Computed values

Within PET-OMat-S (machine-learned potential), RbMgCrI6 (P312) is found to have an elastic constant C44 of 4.62 GPa, a Poisson's ratio (Hill average) of 0.285, a longitudinal speed of sound in a polycrystal of 2.179 km/s, a transverse speed of sound in a polycrystal of 1.194 km/s and an elastic Debye temperature of 112.6 K. Sr3MgO (strontium magnesium oxide) (Pm-3m) was studied in PET-OMat-S (machine-learned potential), where its shear modulus (Hill average) equals 14.59 GPa, its Young's modulus (Hill average) equals 38.07 GPa, its elastic constant C11 equals 40.44 GPa, its elastic constant C12 equals 28.48 GPa, its elastic constant C44 equals 26.10 GPa and its Poisson's ratio (Hill average) equals 0.305. intermetallic CoCuIn (I4mm) (P = 12 GPa) was studied in BEEF-vdW, where its density of states within about 0.2 eV of the Fermi level equals 0.606 states/eV per atom and its mean Fermi velocity equals 3.270 10⁵ m/s. intermetallic TiRhCoGa (F-43m) was studied in r2SCAN meta-GGA (remark: not the ground state), where its density of states within about 0.2 eV of the Fermi level equals 0.331 states/eV per atom, its mean Fermi velocity equals 4.003 10⁵ m/s, its spin polarisation near the Fermi level equals 93.06 %, its shear modulus (Hill average) equals 83.90 GPa, its Young's modulus (Hill average) equals 219.7 GPa and its elastic constant C11 equals 262.5 GPa. C5H10CdN4O4S2 (P212121) was studied in HSE06+D3(BJ), where its volume equals 10.9 Å³ per atom. Within HSE06 hybrid DFT, sodium niobate (NaNbO3) (P4mm) (+3.6% shear deformation between [001] and [110]) is found to have a mean distance to the nearest neighbour of 1.991 Å, a shortest distance from O to its first shell of neighbours of 1.823 Å and a longest distance from O to its first shell of neighbours of 2.022 Å. Within DD-PBE0, NaAlSe2 (I-42d) (+0.8% uniaxial strain along [110]) is found to have a computed band gap of 4.23 eV. Within OFR2, Zr3Te (zirconium telluride) (I-4) is found to have a density of states within about 0.4 eV of the Fermi level of 0.792 states/eV per atom. Within MACE-MPA-0 (machine-learned potential), ZrTi5Ga2O2 (zirconium titanium gallium oxide) (Amm2) is found to have a shear modulus (Hill average) of 74.67 GPa, a Young's modulus (Hill average) of 193.8 GPa, a Poisson's ratio (Hill average) of 0.298, a longitudinal speed of sound in a polycrystal of 6.643 km/s, a transverse speed of sound in a polycrystal of 3.565 km/s and an elastic Debye temperature of 489.6 K. Mn3P (manganese phosphide) (Cmcm) was studied in MACE-MPA-0 (machine-learned potential), where its volume equals 11.5 Å³ per atom. Experimentally, Mn3P (I-4) has a volume of 12.13 Å³/atom (diffraction). Within mBJ, SbNbO4 (Cmc21) is found to have a computed smallest direct gap of 2.813 eV. In experiments on SbNbO4 (Pna21), the band gap is 3.12 eV (powder). VTeS (P2/m) (spins alternating (010) planes) was studied in HSE06+D3(BJ), where its magnetic moment equals 0.09 μB per atom. Within SCAN, ZrCu3S4 (zirconium copper sulfide) (P-43m) is found to have a density of states within about 0.2 eV of the Fermi level of 1.028 states/eV per atom. Within r2SCAN+D3(BJ), C7H9NO2S (P1) (remark: doubtful: the cell isn't fully relaxed) is found to have an electron effective mass of 1.83 electron masses. Rb2ZnSnTe4 (rubidium zinc tin telluride) (I-42m) (uniaxial [001] strain of -1.5%, laterally clamped) was studied in sX-LDA, where its computed smallest direct gap equals 1.534 eV and its hole mass (harmonic mean over directions) equals 0.684 m_e. BaFeS2O8 (P-3m1) (ε_[0001] = -0.75%, uniaxial) was studied in PET-OMat-S (machine-learned potential), where its volume equals 15.1 Å³ per atom.